First-principles data

1. MgYSn2 (space group I4/mmm): PBEsol atomic volume 24 Å³/atom
2. rubidium niobate (space group R3m): PBEsol atomic volume 13 Å³/atom [experiment: RbNbO3 (P-1): volume = 17.27 Å³/atom (diffraction)]